Computed values

At the MACE-MPA-0 (machine-learned potential) level, LaAlTa2O8 (space group C2, #5) shows a volume of 14 Å³ per atom.
At the GGA-PBEsol level, PtSi (space group F-43m) (at 12 GPa) shows a volume of 18 Å³ per atom. Experimentally, PtSi (Pnma) at ambient pressure has a volume of 14.95 Å³/atom (diffraction).
According to AM05, AgIn2 (space group I4/mmm, #139) (at p = 2 GPa) has a DOS near E_F (about ±0.2 eV) of 0.412 states/eV per atom and a mean carrier speed at the Fermi energy of 11.71 10⁵ m/s.
At the r²SCAN level, Li2O (lithium oxide) (space group Fm-3m, #225) ((110) biaxial strain, ε = +2.4%) shows a volume of 8 Å³ per atom. When unstrained Li2O (Fm-3m) is measured, the volume is 8.26 Å³/atom (diffraction).
At the MACE-MPA-0 (machine-learned potential) level, NbTi2Si6 (space group C222) shows a volume of 14 Å³ per atom.
According to GGA-PBE, Hf3WFe8 (space group P3m1) has a formation energy per atom of -0.2 eV per atom.
At the GGA-PBE level, Ge2CO6 (space group C2, #5) (sheared by +4.5% between the [010] and [100] axes) shows a theoretical smallest direct gap of 3.824 eV.
According to PET-OMAD-S (machine-learned potential), Ge2SiN4 (space group R3m) (+3% biaxial strain in the (11-20) plane) has a volume of 10 Å³ per atom.
At the GGA-PBE level, ScCu2InO4 (space group P-3m1, #164) (-2% uniaxial strain parallel to [1-100]) (remark: doubtful) shows a direction-averaged hole mass m_h (harmonic mean) of 1.393 m_0.
According to RPBE, CaInAs (space group P3m1, #156) (remark: doubtful: the gap is so narrow that the bands may be inverted) has a direction-averaged hole mass m_h (harmonic mean) of 0.202 m_0.
At the HSE06@PBE level, ordered ZnS0.5Se0.5 (space group P3m1, #156) (+1% uniaxial strain parallel to [11-20]) shows a theoretical E_gap of 2.4 eV.
At the GGA-PBE level, Au2CdMnCl6 (space group R3, #146) shows a magnetic moment of 0.5 μB/atom.